Computed values

At the DFT-HSE06 level, Cu2ScIn5P4S4 [I-42m] shows a calculated smallest direct gap of 1.525 eV.
According to WC, Li4SnS4 [I-42m] has a calculated smallest direct gap of 2.558 eV. Experiment gives Li4SnS4 (orthorhombic, Pnma) a band gap of 3.54 eV.
According to r²SCAN+rVV10, CaB2F8 [P-3m1] (biaxially strained by +1.6% in the (0001) plane, cell otherwise fixed) has a calculated smallest direct gap of 8.435 eV.
At the DFT-HSE06 level, PbTiGe2O7 [C2] (cell parameters taken from CaTiGe2O7) shows a calculated smallest direct gap of 3.655 eV.
According to DD-RSH-CAM, C6H8Cl4Hg2N2 [P-1] has a calculated smallest direct gap of 5.774 eV.
According to GW (G0W0 from r²SCAN), MgSb2O6 (magnesium antimonate) [P-31m] has a calculated smallest direct gap of 4.982 eV. When MgSb2O6 (P42/mnm) is measured, the band gap is 4.05 eV (powder, UV-vis diffuse reflectance).
At the DSH level, coesite (SiO2) [C2/c] shows a calculated smallest direct gap of 10.31 eV. When SiO2 (P42/mnm) is measured, the optical gap is 8.75 eV (single crystal, 290 K, optical absorption threshold).
At the TASK level, Zn2SnGeN4 [Pmn21] (+2.25% biaxial strain in the (010) plane) shows a calculated smallest direct gap of 1.402 eV.
According to BLYP, the potassium scandium thallium bromide K2ScTlBr6 [R3] (cell parameters taken from K2ScTlCl6) has a calculated smallest direct gap of 2.916 eV.
According to HSE06+D3(BJ), B3N2P [Fmm2] (pressure: 2 GPa) has a calculated smallest direct gap of 1.307 eV and a median energy of optical transitions of 6.042 eV.
According to r²SCAN+D3(BJ), Ga4S4TeSe [Cm] has a calculated smallest direct gap of 0.680 eV.
According to HSEsol, TeI4 (tellurium tetraiodide) [I41/amd] (remark: doubtful: the step to a band edge, which was taken from another method's bands, may not hold here) has a calculated smallest direct gap of 2.512 eV.
At the LC-ωPBE level, the zinc aluminum gallium oxide Zn4AlGaO7 [P63/mmc] ((0001) in-plane biaxial strain of +1.5%) shows a calculated smallest direct gap of 8.753 eV.
According to DFT-HSE06, Si7GeSn6 [Imm2] has a calculated smallest direct gap of 0.372 eV.
According to DFT-HSE06, anti-K2NiF4-type Ca4Bi2O has a calculated smallest direct gap of 1.813 eV and a hole effective mass (harmonic mean over directions) of 0.213 mₑ.
According to PBEsol+U, SrMgYTaO6 [F-43m] has a calculated smallest direct gap of 3.154 eV.